Simulation summary

## La4Ti3O12 (space group R-3, No. 148), under biaxial strain of +0.8% in the (0001) plane
DFT (PBEsol) results
theoretical smallest direct gap: 2.885 eV
observed: La4Ti3O12 (R-3): optical gap = 3.9 eV (at an unstated temperature, from a diffuse-reflectance Tauc plot, on a powder)

## Hf3Zr2VN6 (space group P3m1, No. 156), +2% equibiaxial strain in (0001), other strain components zero
DFT (r2SCAN) results
theoretical energy gap: 0.00 eV

## ordered Cd0.75Mg0.25S0.5Te0.5 (space group Pmm2, No. 25), under biaxial strain of -0.8% in the (100) plane
hybrid DFT (HSE06) results
theoretical energy gap: 1.66 eV

## ZrV2S (space group Cmcm, No. 63)
hybrid DFT (HSE06) results
formation energy: -0.88 eV per atom

## C7H6N4O (space group P-1)
DFT (LDA) results
theoretical smallest direct gap: 2.088 eV

## ordered ZrSe1.6Te0.4 (space group P3m1, No. 156), under biaxial strain of -3% in the (0001) plane
r2SCAN+rVV10 results
mean density of states in a window of roughly ±0.4 eV centred on EF: 0.199 states/eV per atom
ΔE vs. the undeformed cell: 19.78 meV per atom
average in-plane normal stress (+ tensile, − compressive): -3.848 GPa

## MnCo2Ge (space group Fm-3m), +1.5% biaxial strain in the (001) plane
DFT (r2SCAN) results
magnetic moment: 1.26 μ_B/atom
observed: unstrained MnCo2Ge (Fm-3m): saturation moment per atom = 1.278 μB (saturation magnetisation)

## In2BiSb (space group P2_1/m, No. 11)
DFT (PBEsol) results
cell volume per atom: 28.3 A^3/atom

## Li2Nb2SeS5 (space group Cm)
DFT (r2SCAN) results
formation energy: -1.18 eV per atom

## tetragonal LaVO4 (space group I4_1/amd, No. 141)
DFT (PBEsol) results
cell volume per atom: 14.9 A^3/atom
observed: LaVO4 (P21/c): volume = 13.90 Å³/atom (293 K, diffraction)

## Mg4CuGa (space group I422, No. 97), at a pressure of 4 GPa
SCAN results
mean density of states in a window of roughly ±0.2 eV centred on EF: 0.338 states/eV per atom

## VHfS4 (space group I-4), spins alternating (001) planes
MS-B86bl results
maximum spin magnetic moment on a single atom: 0.972 Bohr magnetons

## AgAuAl2O4 (space group P-6m2, No. 187)
DFT (LDA) results
formation energy: -2.29 eV per atom

## LaAg3Sb2 (space group P-3m1, No. 164)
SevenNet-l3i5 (machine-learned potential) results
formation energy: -0.41 eV per atom

## C6H14N2Te10 (space group P-1, No. 2), uniaxial strain ε = -2.4% along [100]
HISS+SOC results
theoretical smallest direct gap: 1.533 eV

## Ta4Rh5P5 (space group I-4), at 4 GPa
hybrid DFT (HSE06) results
lattice constant a: 9.004 Å
c: 5.784 Å
ρ_calc: 9.867 g/cm3
mean nearest-neighbour distance: 2.448 Å
average first-shell bond length around the Rh site: 2.472 Å

## Ba4C2N4Br2ICl (space group P1)
DFT (r2SCAN) results
remark: doubtful
direction-averaged hole mass mh (harmonic mean): 3.476 m₀

## HgMn6S7 (space group I-4m2, No. 119)
MACE-MPA-0 (machine-learned potential) results
B0: 35 GPa

## PdCu2Te6 (space group P-31m, No. 162)
DFT (LDA) results
theoretical energy gap: 0.00 eV

## ScAgGa (space group P-6m2)
DFT (LDA) results
mean density of states in a window of roughly ±0.2 eV centred on EF: 0.701 states/eV per atom
average electron speed at the Fermi level: 4.463 10⁵ m/s

## ZrNbN (space group P4/nmm)
DFT (r2SCAN) results
formation energy: -1.27 eV per atom

## K3MoTe4 (space group I-43m, No. 217)
DFT (PBEsol) results
magnetic moment: 0.11 μ_B/atom

## K2AlF6 (space group P-3m1, No. 164), at a pressure of 10 GPa
DFT (PBEsol) results
cell volume per atom: 11.5 A^3/atom

## Ni6CuAgIn4 (space group I4/mmm, No. 139), at the lattice parameters of Ni6CuAgAl4
LDA (VWN) results
mean density of states in a window of roughly ±0.4 eV centred on EF: 0.440 states/eV per atom

## Au6Sn2Bi3Sb (space group Amm2, No. 38), uniaxial strain ε = -1.6% along [001]
DFT (PBEsol) results
cell volume per atom: 23.5 A^3/atom

## ordered Mg0.6Hg0.4S (space group I-4m2, No. 119), at the lattice parameters of Mg3Hg2Se5
mTASK results
me*: 0.40 m₀

## IrPtCo3Al5 (space group P4mm, No. 99)
DFT (PBEsol) results
remark: doubtful
mean density of states in a window of roughly ±0.2 eV centred on EF: 0.392 states/eV per atom

## In2Al4As5Sb (space group P3m1), +1% biaxial strain in the (0001) plane, other dimensions held
hybrid DFT (HSE06) results
mean nearest-neighbour distance: 2.523 Å
minimum first-shell distance around As: 2.467 Å
d_max from As to its first coordination shell: 2.657 Å

## Al2RuCu2 (space group I4/mmm)
MACE-MPA-0 (machine-learned potential) results
remark: without LO-TO splitting
highest-frequency Γ mode without LO–TO splitting: 336 1/cm

## Ga5Al3Se5S3 (space group P3m1), +0.75% uniaxial strain along [1-100]
HSE06+D3 results
theoretical energy gap: 1.87 eV

## CaAgSn2 (space group P4/nmm, No. 129), at the lattice parameters of CaAgBi2
hybrid DFT (HSE06) results
mean density of states in a window of roughly ±0.2 eV centred on EF: 0.513 states/eV per atom

## YZrGe (space group I4/mmm, No. 139)
PET-MAD-S 1.6 (machine-learned potential) results
elastic constant C44: 58.55 GPa
Voigt-Reuss-Hill Poisson ratio ν_VRH: 0.242
polycrystalline longitudinal elastic wave velocity vl: 4.817 km s⁻¹
polycrystalline transverse sound velocity: 2.809 km s⁻¹
Debye temperature derived from elastic moduli: 324.5 K